Simulation summary

| Crystal | Symmetry | Case | Theory | Remark | Result | lab value |
|---|---|---|---|---|---|---|
| Ra3BaO4 | P-6m2 | - | r2SCAN | without LO-TO splitting | highest optical phonon frequency at Γ 400 cm-1 | - |
| ordered TlSe0.5S0.5 | Fmmm | - | r2SCAN+rVV10 | - | formation energy from the elements -0.35 eV per atom | - |
| Rb2HfS3 | Cmc21 | - | PBE | - | volume per atom 38.3 Å^3/atom | - |
| SmMoTe5 | P-1 | - | the free ion's multiplets | - | μ_eff (free f ion, 300 K) 1.6 Bohr magnetons | - |
| Li3Ga4 | P-4m2 | - | r2SCAN | - | rigidity modulus 42 GPa; E 98 GPa | - |
| K2Mn2ReO6 | C2/m | - | r2SCAN | - | theoretical electronic band gap 0.98 eV | - |
| Tl2ThF6 | Pccm | - | r2SCAN | - | net spin moment 0.00 μB per atom | - |
| HfVAl | Cm | - | r2SCAN | - | maximum on-site magnetic moment 1.98 Bohr magnetons; saturation magnetization 0.10 T; absolute value of the spin polarization at E_F 1 % | - |
| Ba2TlPb5 | Amm2 | NSP calculation | r2SCAN+rVV10 | - | formation energy from the elements -0.49 eV per atom | - |
| Ca2LuN2 | P63/mmc | - | r2SCAN | - | volume per atom 19.2 Å^3/atom | - |
| antimony telluroiodide (SbTeI) | P3m1 | - | HSE06 | - | theoretical minimum direct energy gap 1.24 eV | - |
| LiBe2CrO4 | R3m | - | r2SCAN+U | - | volume per atom 7.8 Å^3/atom | - |
| Be3CrO5H | P-3m1 | - | r2SCAN+rVV10 | - | volume per atom 7.4 Å^3/atom | - |
| tetragonal sodium thioantimonate | P-421c | - | r2SCANh | - | volume per atom 23.3 Å^3/atom | volume = 23.39 Å³/atom (diffraction) |
| Li12O5N2 | Pmmm | - | r2SCAN | - | formation energy from the elements -1.58 eV per atom | - |
| K4Fe3F12 | R-3m | - | r2SCAN+U | the magnetic order is undecided | net spin moment 0.32 μB per atom | net moment = 0.285 μB/atom (at 10 K, by magnetisation and neutron diffraction, on a powder) |